crystal; symmetry; case; functional; remark; result; experiment
Cu2NiIr; P4mm; -; DFT-PBEsol; -; electrical resistivity at 300 K 15.5 micro-ohm cm; -
2H-WS2; -; applied [11-20]–[0001] shear of +1.12%; r2SCAN+D3(BJ); -; "strain energy 0.119 meV atom⁻¹; shear stress σs 0.189 GPa"; -
Zn5SSe4; R3m; -; DFT-r2SCAN; -; mean atomic volume 22.1 Å3/atom; -
In4Sb3P; P-43m; -; PET-OMAD-S (machine-learned potential); -; bulk modulus 47 GPa; -
Ag2Ba; P6/mmm; -; DFT-PBEsol; without LO-TO splitting; top zone-centre optical mode 136 cm-1; -
Bi4Rh4SeS3; R3; -; DFT-HSE06; -; "ρ_calc 10.01 g/cm^3; average nearest-neighbor distance 2.519 angstrom; lattice parameter along the a axis 8.767 angstrom; cell parameter along the c axis 10.64 angstrom; Se–neighbour distance averaged over the 4 closest atoms 2.554 angstrom; S–neighbour distance averaged over the 4 closest atoms 2.503 angstrom"; -
Ga5InSb6; P3m1; -; revPBE0; -; mean atomic volume 30.3 Å3/atom; -
ZnC4H4O4; C2; -; DFT-r2SCAN; -; "frequency of the lowest Γ-point optical mode (negative values denote imaginary frequencies) 83.24 cm-1; mean high-frequency relative permittivity 2.450; n_avg (long-wavelength limit, mean over directions) 1.565"; -
Re2CoZn; P4mm; -; DFT-PBEsol; -; bulk modulus 247 GPa; -
Mg2PN3; Cmc21; (100)-plane biaxial strain: -2%; DFT-r2SCAN; -; "lattice parameter along the a axis 9.855 angstrom; unit-cell parameter b 5.532 angstrom; cell parameter along the c axis 4.598 angstrom; ρ_calc 3.222 g/cm^3; average nearest-neighbor distance 1.768 angstrom; d_min(N–first shell) 1.613 angstrom"; Mg2PN3 (Cmc21): a = 9.705 Å (powder X-ray diffraction, on the paper's own axes)
NaRbO6; C2/m; -; DFT-r2SCAN; -; ΔHf -0.53 eV atom⁻¹; -
thortveitite (Sc2Si2O7); -; [001] axis strained uniaxially by -0.5%; MACE-MPA-0+D3(BJ) (machine-learned potential); -; mean atomic volume 11.6 Å3/atom; unstrained Sc2Si2O7 (C2/m): volume = 11.47 Å³/atom (diffraction)